DFT results

In experiments on Ge0.2Si0.8 (alloy, amorphous), the optical gap is 1.62 eV (film, hydrogenated (a-Si1-xGex:H), glow discharge). With rev-vdW-DF2, we obtain for ordered Ge₀.₂Si₀.₈ [Cm] a calculated band gap of 0.56 eV.
When unstrained Te (P3121) is measured, the band gap is 0.33 eV (0 K, direct). Calculations on Te [Pm3̄m] (+2% biaxial strain in the (001) plane, other dimensions held) with rSCAN yield a calculated band gap of 0.00 eV.
In the lab, Si0.5Ge0.5 (alloy, amorphous) shows an optical gap of 1.45 eV (film, hydrogenated a-Si,Ge:H, about 50 at.% Ge, glow discharge, Tauc plot). With DFT-HSE06, we obtain for ordered Si₀.₅Ge₀.₅ [R3̄m] a calculated band gap of 1.05 eV.
Measurements on W0.5Mo0.5S2 (alloy, P63/mmc) find a band gap of 1.4 eV (photoluminescence at ambient conditions). Calculations on ordered W₀.₅Mo₀.₅S₂ [P6̄m2] with PBEsol0 yield a calculated band gap of 2.01 eV.